According to PET-OMAD-S (machine-learned potential), CdGeN<sub>2</sub> [R-3m] has a V/N of 16.0 Å^3/atom. At the SevenNet-l3i5 (machine-learned potential) level, BiInSb<sub>2</sub>Te<sub>6</sub> [Imm2] shows a V/N of 33.4 Å^3/atom. At the DFT (PBEsol) level, Mn8CN [Fm-3m] (remark: doubtful) shows a V/N of 10.1 Å^3/atom. According to PET-MAD-S 1.6 (machine-learned potential), NbV<sub>2</sub>MoB<sub>4</sub> [Amm2] has a V/N of 10.0 Å^3/atom. According to PET-MAD-S 1.6 (machine-learned potential), Sc<sub>2</sub>In<sub>2</sub>S [R-3m] (uniaxially strained by -1% along [11-20]) has a V/N of 22.2 Å^3/atom. According to HSE06 hybrid DFT, ZrNiCuSi<sub>2</sub> [I-4m2] (uniaxially strained by +1.2% along [100]) has a V/N of 13.9 Å^3/atom. According to PBE0, Al<sub>2</sub>In<sub>2</sub>NP<sub>3</sub> [Cm] has a V/N of 19.9 Å^3/atom. At the DFT-LDA level, ZrS [P4/nmm] (+2% equibiaxial strain in (001)) shows a V/N of 17.4 Å^3/atom. Measurements on unstrained ZrS (P4/nmm) find a volume of 19.88 Å³/atom (diffraction). At the r2SCAN meta-GGA level, Zr<sub>2</sub>CS MAX phase [P6<sub>3</sub>/mmc] (+1.5% equibiaxial strain in (10-10)) shows a V/N of 15.8 Å^3/atom. When unstrained Zr2CS (P63/mmc) is measured, the volume is 15.12 Å³/atom (diffraction). At the rev-vdW-DF2 level, Hf<sub>4</sub>CN<sub>2</sub> [I4/mmm] shows a V/N of 13.4 Å^3/atom. At the r2SCAN meta-GGA level, ordered YHf<sub>0.75</sub>Zr<sub>0.25</sub>Sb [C2/m] shows a V/N of 25.1 Å^3/atom. According to r2SCAN meta-GGA, Hf<sub>3</sub>ZrCN<sub>2</sub> [I4mm] has a V/N of 13.7 Å^3/atom. At the DFT-LDA level, Ga2Al2P3Sb [R3m] shows a V/N of 21.8 Å^3/atom. According to DFT (PBEsol), CaYPt<sub>4</sub>In<sub>2</sub> [P-6m2] has a V/N of 19.8 Å^3/atom. At the CHGNet 0.3.0 (machine-learned potential) level, NbVB<sub>8</sub> [C2/m] (at a pressure of 3 GPa) shows a V/N of 8.2 Å^3/atom. According to DFT-LDA, SrMg<sub>2</sub>InAl [I4mm] has a V/N of 25.3 Å^3/atom. According to AM05+SOC, AlHfIr<sub>2</sub> [Fm-3m] has a V/N of 15.4 Å^3/atom. At the MACE-MPA-0+D3(BJ) (machine-learned potential) level, PbZn<sub>3</sub>Te<sub>4</sub> [R3m] shows a V/N of 32.3 Å^3/atom. According to DFT (PBEsol), RuNi<sub>2</sub>Cu [P-6m2] has a V/N of 11.5 Å^3/atom. According to vdW-DF-cx, IrO<sub>2</sub> [P4<sub>2</sub>/mnm] has a V/N of 10.6 Å^3/atom. When it is measured, the volume is 10.68 Å³/atom (diffraction). According to OFR2, YZr2B6 [P6/mmm] has a V/N of 10.8 Å^3/atom. According to Stillinger-Weber (force field), CdZn<sub>2</sub>Se<sub>2</sub>Te [Cmc2<sub>1</sub>] has a V/N of 26.2 Å^3/atom. According to N12, CoSnSb [F-43m] has a V/N of 19.2 Å^3/atom. At the r2SCAN meta-GGA level, BaMg2As2 [C2/m] shows a V/N of 27.0 Å^3/atom.